TaNbTiN3 in #187, under uniaxial strain of -1% in the [11-20] direction
functional: PBE
a: 2.967 angstrom
c lattice constant: 16.36 angstrom
D_calc: 9.751 g/cm^3
⟨dNN⟩: 2.172 angstrom
shortest Ta–X distance (X in the first shell): 2.173 angstrom
maximum first-shell bond length around tantalum: 2.217 angstrom

ordered Ti1.5Zr0.5NbN3 in #156
functional: PET-OMat-S (machine-learned potential)
remark: without LO-TO splitting
maximum zone-center phonon frequency (no LO-TO splitting): 557 1/cm

Ca2Zn3O5 in #160
functional: MACE-MPA-0 (machine-learned potential)
cell volume per atom: 14.6 Å3/atom

fluorite-type CoSi2 in Fm-3m, -1% biaxial strain in the (111) plane
functional: GFN1-xTB (tight binding)
cell volume per atom: 13.6 Å3/atom
measured: unstrained CoSi2 (Fm-3m): volume = 12.87 Å³/atom (diffraction)

BN in #187, biaxially strained by -3% in the (0001) plane
functional: rev-vdW-DF2
a: 2.435 angstrom
c lattice constant: 6.464 angstrom
D_calc: 2.483 g/cm^3
⟨dNN⟩: 1.406 angstrom
shortest B–X distance (X in the first shell): 1.406 angstrom
maximum first-shell bond length around boron: 1.406 angstrom
measured: unstrained BN (phase not stated): density = 2.27 g/cm³ (theoretical density); unstrained BN (α-BN, graphite type, P-6m2): a = 2.504, c = 6.674 Å

ordered In1.5Ga1.5N2As in #156
functional: PBE
mean density of states in a window of roughly ±0.4 eV centred on EF: 0.080 states/eV per atom

Li8VO6 in R-3, +0.75% biaxial strain in the (0001) plane
functional: PBE
net spin moment: 0.07 μ_B/atom

Ir3Ni3Cd8 in C2/m, +0.8% biaxial strain in the (010) plane
functional: SevenNet-0 (machine-learned potential)
E_strain: 0.724 meV/atom
average in-plane normal stress (+ tensile, − compressive): 0.815 GPa

Cr2Ag5O6 in #162
functional: PBE+U
largest single-site spin moment (m_max): 2.860 μ_B

PbCaZrTiO6 in #216
functional: PBEsol
remark: doubtful
directionally averaged hole effective mass (harmonic mean): 1.435 m_0

AuScGa2 in #225
functional: PBE
cell volume per atom: 18.0 Å3/atom

AuAg3In2 in #187, biaxially strained by +3.6% in the (0001) plane, cell otherwise fixed
functional: PBEsol
computed E_gap: 0.00 eV